Calculated properties

| crystal | space group | method | cell volume per atom [A^3/atom] | experiment |
|---|---|---|---|---|
| Mo₃Si₄ | I4/mmm | r2SCAN | 13.7 | - |
| AlFe₂B₂ | P4/mbm | r2SCAN | 8.8 | AlFe2B2 (Cmmm): volume 9.28 Å³/atom (diffraction) |
| Ga₃Co₂FeZr₃ | P-62m | PBEsol | 15.1 | - |
| Ce₂N₂Se | P-3m1 | HSE06 | 18.2 | - |
| GaRuSr | P4/nmm | PBEsol | 23.1 | - |
| Zn₂PCl | I-42d | PBEsol+D3(BJ) | 20.7 | - |
| CaO4 | P2/m | PBEsol | 12.6 | - |
| Sn₂Zn₄Co₄SiGe | Imm2 | PBEsol | 15.2 | - |
| Sc6O5 | C2/m | PBEsol | 11.8 | - |
| CdAg₂GeSe₃Te | Cm | HSE06 | 28.0 | - |
| BeCdGe2As4 | I-4 | PBEsol | 22.2 | - |
| BiInRb₂Br₅Cl | P1 | PET-MAD-S 1.6 (machine-learned potential) | 38.8 | - |
| FrAgSnCl4F2 | C2 | SOGGA | 28.9 | - |
| NiTa₂Si₂ | C2/m | r2SCAN+rVV10 | 13.8 | - |
| ZnCaP | C2/m | PBEsol | 20.5 | - |
| Ga₂MgTe₄ | C2 | r2SCAN | 32.6 | - |